{"formula": "Zr3CN2", "sg": "C2/m, No. 12", "xc": "WC", "remark": "doubtful: it includes the strain energy of another functional's geometry", "ΔH_f [eV atom⁻¹]": -1.81}
{"formula": "Na2Be3S4", "sg": "P-6m2, No. 187", "xc": "PET-OMat-S (machine-learned potential)", "ΔH_f [eV atom⁻¹]": -0.96}
{"formula": "Ga2SSeTe", "case": "2D sheet", "xc": "DFT (PBE)", "remark": "doubtful", "E_vac − E_F [eV]": 5.13}
{"formula": "GeSiN2O", "sg": "Cm, No. 8", "xc": "DFT (PBEsol)", "remark": "doubtful", "orientationally averaged effective hole mass (harmonic average) [m₀]": 3.098}
{"formula": "wurtzite ZnS", "sg": "P63mc", "experimental value": "band gap = 3.91 eV (2H, 2 K, gap at Gamma)", "xc": "PBEsol+D3", "theoretical smallest valence-to-conduction band gap at the same k-point [eV]": 2.273}
{"formula": "Ga2AlSb3", "sg": "P3m1", "xc": "PET-OMat-S (machine-learned potential)", "volume per atom [Å^3/atom]": 30.1}
{"formula": "RuCoNi3Al5", "sg": "Amm2, No. 38", "xc": "r2SCAN+rVV10", "magnetization M [Bohr magnetons per atom]": 0.15}
{"formula": "VPtPd2Si4", "sg": "Pm", "xc": "PET-OMat-S (machine-learned potential)", "B_0 [GPa]": 150}
{"formula": "Ti6GaAs", "sg": "P-6m2, No. 187", "xc": "SevenNet-l3i5 (machine-learned potential)", "remark": "without LO-TO splitting", "highest optical phonon frequency at Γ [cm^-1]": 270}
{"formula": "W2Se3S", "case": "2D sheet, uniaxial strain of +3% parallel to the shortest primitive vector, no Poisson relaxation", "xc": "WC", "E_vac − E_VBM [eV]": 5.40}
{"formula": "CrFeO3", "sg": "R32, No. 155", "xc": "DFT (PBE)", "ΔH_f [eV atom⁻¹]": -1.62}
{"formula": "CdZnTe2", "sg": "Cm, No. 8", "case": "under biaxial strain of +3% in the (001) plane, other dimensions fixed", "xc": "optB88-vdW", "electron effective mass [m₀]": 0.06}
{"formula": "InGa2N3", "sg": "Cm, No. 8", "case": "under uniaxial strain of -2% in the [010] direction", "xc": "DFT (PBEsol)", "remark": "doubtful", "orientationally averaged effective hole mass (harmonic average) [m₀]": 0.227}
{"formula": "Sc2AlN3", "sg": "P-3m1, No. 164", "xc": "DFT (PBE)", "B_0 [GPa]": 211}
{"formula": "SnPb3TeSe3", "sg": "Cm", "xc": "r2SCAN meta-GGA", "remark": "without LO-TO splitting", "highest optical phonon frequency at Γ [cm^-1]": 125}
{"formula": "MoS2 (molybdenum disulphide)", "case": "2D sheet, -0.8% in-plane uniaxial strain perpendicular to the shortest lattice vector", "xc": "HSE06@PBE", "theoretical energy band gap [eV]": 2.43}
{"formula": "Hf3Zr3Al6C10", "sg": "P-3m1, No. 164", "xc": "DFT (PBEsol)", "volume per atom [Å^3/atom]": 11.9}
{"formula": "ZrVS4", "sg": "P-3m1, No. 164", "case": "+0.5% (0001) biaxial strain", "xc": "PBE+D3(BJ)", "remark": "doubtful", "D(E) averaged from about 0.2 eV below to about 0.2 eV above E_F [states/eV per atom]": 0.297, "spin polarization near the Fermi level [%]": 81.66}
{"formula": "SnSTe", "case": "sheet, -0.5% biaxial strain in its plane", "xc": "DFT (PBE)", "E(ε) − E(0) [meV per atom]": 0.574, "average in-plane stress (tensile positive) [N/m]": -0.649}
{"formula": "PtNi", "sg": "P4/nmm, No. 129", "case": "in the RuNi lattice", "experimental value": "unstrained PtNi (disordered, Fm-3m): saturation moment per atom = 0.25 μB (disordered, vibrating sample magnetometer)", "xc": "DFT (PBEsol)", "magnetization M [Bohr magnetons per atom]": 0.41}
{"formula": "Fe2Co5", "sg": "I4/mmm", "case": "-1% biaxial strain in the (001) plane", "xc": "PET-OMat-S (machine-learned potential)", "volume per atom [Å^3/atom]": 11.0}
{"formula": "SrNbSbS6", "sg": "P312, No. 149", "xc": "DFT-LDA", "elastic constant C11 [GPa]": 92.13, "elastic constant C12 [GPa]": 65.97, "elastic constant C13 [GPa]": 33.67, "elastic constant C33 [GPa]": 42.95, "elastic constant C44 [GPa]": 15.02}
{"formula": "Ta3Nb2VN6", "sg": "Pm, No. 6", "case": "under biaxial strain of -3% in the (100) plane, other dimensions fixed", "xc": "PET-OMat-S (machine-learned potential)", "E(ε) − E(0) [meV per atom]": 51.32, "average in-plane normal stress (+ tensile, − compressive) [GPa]": -27.86}
{"formula": "Ta2N", "sg": "P-31m", "experimental value": "formation enthalpy = -270.7 kJ/mol (298.15 K, combustion bomb calorimetry)", "xc": "DFT (PBEsol)", "ΔH_f [eV atom⁻¹]": -1.07}